r2SCAN run on CoWP [Pnma], +1.2% shear strain between [010] and [001] finished: mean nearest-neighbour (NN) spacing = 2.231 angstrom, smallest first-neighbour distance of cobalt = 2.167 angstrom, distance from cobalt to the furthest atom in its first coordination sphere = 2.332 angstrom
PBE run on Au1 In1 Sn2 [P-3m1, #164] finished: near-Fermi-level density of states (DOS, window half-width ≈ 0.2 eV) = 0.375 states/eV per atom, avg. Fermi velocity v_F = 9.054 10⁵ m/s, G_VRH = 11.47 GPa, E_VRH = 31.36 GPa, elastic constant C11 = 63.95 GPa, elastic constant C12 = 36.90 GPa
WC run on CoAl3 [P4/mmm], +2.4% biaxial strain in the (001) plane, other dimensions held finished: near-Fermi-level density of states (DOS, window half-width ≈ 0.2 eV) = 0.510 states/eV per atom, avg. Fermi velocity v_F = 5.321 10⁵ m/s
PET-MAD-S 1.6+D3(BJ) (machine-learned potential) run on ordered Sc0.5In0.5N [C2/m, #12] finished: atomic volume = 12 Å³/atom
r2SCAN run on HfWO5 [Pm] finished: atomic volume = 13 Å³/atom
PBEsol run on hexagonal diamond Si [P63/mmc] finished: atomic volume = 20 Å³/atom; vs experimental value: Si (Fd-3m): volume 20.02 Å³/atom (298 K, diffraction)
PBEsol+D3 run on Ca1 Se2 [I4/mmm, #139], +1% uniaxial strain parallel to [001] finished: wavenumber of the lowest-lying optical phonon at the Brillouin zone centre (negative if imaginary) = -25.78 cm^-1
rev-vdW-DF2 run on C5 Ge1 Si6 [P3m1, #156] finished: atomic volume = 12 Å³/atom
PBEsol run on Mg1 Te3 Zn2 [P3m1, #156], (11-20) plane strained biaxially by -0.8% finished: atomic volume = 29 Å³/atom
PBE run on Au3TaS2Te2 [Cmm2] finished: directionally averaged hole effective mass (harmonic mean) = 0.355 m_e
PBEsol run on ZnCdS2 [P4/mmm] finished: atomic volume = 18 Å³/atom
PBEsol run on Ge3 S1 Se3 Sn1 [Pmm2, #25] finished: atomic volume = 22 Å³/atom
LDA run on MnFe [P4/mmm], -4.5% biaxial strain in the (100) plane, other dimensions held (remark: doubtful) finished: calculated band gap = 0.0 eV
HSE06@PBE run on zinc-blende AlAs [F-43m] finished: calculated band gap = 2.1 eV; vs experimental value: band gap 2.16 eV (298 K)
LDA run on In1 N3 Sc1 Y1 [P3m1, #156] (remark: doubtful) finished: directionally averaged hole effective mass (harmonic mean) = 0.411 m_e
rVV10 run on VMoCl6 [P-31m], +1% biaxial strain in the (10-10) plane finished: atomic volume = 24 Å³/atom
PBEsol run on Cd1 Pb1 Se1 Te1 [Amm2, #38], at the lattice parameters of HgCdSeTe finished: mean nearest-neighbour (NN) spacing = 2.750 angstrom, average nearest-neighbor distance at the 5-coordinate Pb site = 2.863 angstrom
PBE run on Cl1 Hg2 P1 [R3m, #160] finished: D_calc = 6.425 g/cm3, mean nearest-neighbour (NN) spacing = 2.581 angstrom, length of lattice vector a = 4.376 angstrom, lattice parameter c = 21.86 angstrom, average nearest-neighbor distance at the 4-coordinate P site = 2.518 angstrom
PBE run on TiW3Co8 [P-4m2] finished: calculated band gap = 0.0 eV
PBE run on Hf1 Ta1 [Cmmm, #65] finished: atomic volume = 20 Å³/atom
LDA run on Ni1 Si1 [Pmmn, #59], -2.4% uniaxial strain parallel to [010] finished: near-Fermi-level density of states (DOS, window half-width ≈ 0.2 eV) = 0.283 states/eV per atom, avg. Fermi velocity v_F = 5.759 10⁵ m/s
LAK run on AuO2 [Fmmm], +3% biaxial strain in the (001) plane finished: calculated band gap = 0.0 eV
EAM (force field) run on Cu2 Pb1 [I4/mmm, #139] finished: atomic volume = 18 Å³/atom
PBEsol run on Al1 Ga1 In2 O6 [Cm, #8] finished: electron effective mass = 0.23 m_e